Computed values

According to MACE-MPA-0 (machine-learned potential), PbBeS2 [R-3m] has a C11 of 49.95 GPa, a C12 of 118.3 GPa, a C13 of 46.00 GPa, a C33 of 167.7 GPa and a C44 of 17.78 GPa.

At the PET-OMAD-S (machine-learned potential) level, γ′-NbCo3 (external pressure of 7.5 GPa) shows a V/N of 11.2 A^3/atom.

According to rev-vdW-DF2, SnSb2S2Te2 [R3m] (+2.4% biaxial strain in the (0001) plane, other dimensions held) has a strain energy per atom of 10.09 meV atom⁻¹ and an average in-plane stress (σ_xx + σ_yy)/2 (tensile > 0) of 2.319 GPa.

At the vdW-DF-C09 level, Sn7MgO8 [R3m, No. 160] shows a CBM effective mass of 0.89 mₑ.

According to PBE, ordered Ga0.5Al0.5Sb [Cm, No. 8] ([010] axis strained uniaxially by +1.5%) has a theoretical E_g^dir of 0.328 eV.

According to LAK, a sheet of WTe2 (+1.6% biaxial strain in its plane) has an ionization potential (IP) of 4.79 eV.

At the PBE level, ordered W0.375Mo0.625N [Cm, No. 8] shows a lattice constant a of 9.948 Å, a b lattice parameter of 5.748 Å, a unit-cell edge length c of 5.707 Å, a mass density of 11.64 g/cm^3, an average nearest-neighbor distance of 2.165 Å and a β (conventional cell) of 90.08 deg.

According to PBE, Mn3Ge [P63/mmc, No. 194] has a maximum atom-resolved spin moment of 1.582 μB. In experiments on it, the ordered moment is 2 μB (hexagonal, for Mn, neutron diffraction).

At the PBE level, AuHgPb8 [C222, No. 21] shows a V/N of 31.2 A^3/atom.

According to PET-OMat-S (machine-learned potential), La2Zn17 [R-3m] (+1.5% uniaxial strain along [1-100]) has a strain energy per atom of 1.239 meV atom⁻¹ and an applied uniaxial stress (σ > 0 for tension) of 1.533 GPa.

At the optB88-vdW level, YS [Fm-3m, No. 225] (same cell size and shape as LaS) shows a mean density of states in a window of roughly ±0.2 eV centred on E_F of 0.593 states/eV per atom, a mean Fermi velocity ⟨v_F⟩ of 7.092 10⁵ m/s, a shear modulus (VRH average) of 18.11 GPa, a Hill-averaged Young's modulus of 45.74 GPa, a C11 of 78.65 GPa and a C12 of 8.88 GPa. Experiment gives unstrained YS (Fm-3m) a Young's modulus of 125.5 GPa (single crystal, isotropic average of ultrasonic single-crystal elastic constants), a C11 of 250 GPa and a C12 of 20 GPa. Experiment gives unstrained YS (NaCl type, Fm-3m) a shear modulus of 48.88 GPa (polycrystal).

At the MACE-MPA-0 (machine-learned potential) level, TiHf2NbSe8 [Cmm2, No. 35] shows a V/N of 25.2 A^3/atom.

At the revTPSS level, WC-type MoN [P-6m2] shows a mean density of states in a window of roughly ±0.2 eV centred on E_F of 0.526 states/eV per atom and a mean Fermi velocity ⟨v_F⟩ of 6.515 10⁵ m/s.

According to PBEsol, α-cristobalite-like CO2 has a mass density of 3.226 g/cm^3, an average nearest-neighbor distance of 1.372 Å, a lattice constant a of 4.029 Å, a unit-cell edge length c of 5.582 Å and an average distance from the C site to its 4 nearest neighbors of 1.396 Å. When CO2 (dry ice, Pa-3) is measured, the density is 1560 kg/m³.

At the r²SCAN+rVV10 level, GaBP2 [P-4m2] shows an E_f of -0.27 eV atom⁻¹.

According to PBE, Y2CoAl8 [P4/mmm, No. 123] has a theoretical bandgap of 0.00 eV.

According to PBEsol, Rb2Pd3Te4 [Fddd, No. 70] has a hole effective mass (harmonic mean over directions) of 0.638 mₑ.

According to r2SCAN, HfTiSiGe [Pm, No. 6] (-3% biaxial (001) strain at constant perpendicular cell length) has a theoretical bandgap of 0.00 eV.

According to LDA, CaF2 [Fm-3m] (+1% uniaxial strain along [001], other dimensions held) has a theoretical E_g^dir of 6.907 eV. As measured, unstrained CaF2 (Fm-3m) has a smallest direct gap of 12.1 eV (far-UV reflectance).

According to PBEsol, an isolated sheet of In5GaSe6 has a theoretical bandgap of 1.66 eV.

At the PBE+D3 level, t-Te (remark: without LO-TO splitting) shows an ω_max(Γ) of 126 cm^-1. As measured, it has a highest zone-centre phonon of 141.2 cm⁻¹ (powder, Raman).

According to PBEsol, B1 NbC has a B_0 of 322 GPa. Measurements on NbC (Fm-3m) find a bulk modulus of 296 GPa.

At the vdW-DF-cx level, BiTaO4 [Cmmm] shows a frequency of the lowest Γ-point optical mode (negative values denote imaginary frequencies) of -103.3 cm^-1.

At the LDA level, Ba2MgCl4I2 [I4/mmm, No. 139] (external pressure of 0.5 GPa) shows a theoretical bandgap of 3.37 eV.

According to RPBE, 3C-SiC (remark: without LO-TO splitting) has an ω_max(Γ) of 768 cm^-1. When it is measured, the highest zone-centre phonon is 797.5 cm⁻¹ (3C (zinc blende), 292 K, FTIR reflectance).

At the LDA level, In2PSb [Cm] shows a shortest P nearest-neighbour distance of 2.662 Å and a distance from phosphorus to the furthest atom in its first coordination sphere of 2.799 Å.

According to PBEsol, CoMnV2O7 [C2] (+3% uniaxial strain along [010]) has a lattice constant a of 6.180 Å, a b lattice parameter of 8.708 Å, a unit-cell edge length c of 4.959 Å, a mass density of 4.175 g/cm^3, an average nearest-neighbor distance of 1.784 Å and a shortest O nearest-neighbour distance of 1.696 Å.

According to LDA, Ca3Al2N4 [C2/c] has a theoretical E_g^dir of 2.457 eV.

At the B3LYP level, ordered Cd0.5Hg0.5Te [R3m, No. 160] shows a theoretical bandgap of 0.71 eV.

According to PBE+D3, BiLuO3 [P3m1, No. 156] has an elastic Debye temperature θ_D of 222.7 K.

According to PBE, Sn2Si3Ge4C [P3m1, No. 156] (external pressure of 8 GPa) has a relative volume change of -9.641 %.

According to PBEsol, ordered Ge0.25Si0.75O2 [C2/m, No. 12] (ε_biax = +1% in the (100) plane) has a lattice constant a of 8.407 Å, a b lattice parameter of 5.529 Å, a unit-cell edge length c of 4.298 Å, a mass density of 4.736 g/cm^3, an average nearest-neighbor distance of 1.790 Å and a shortest Ge nearest-neighbour distance of 1.872 Å.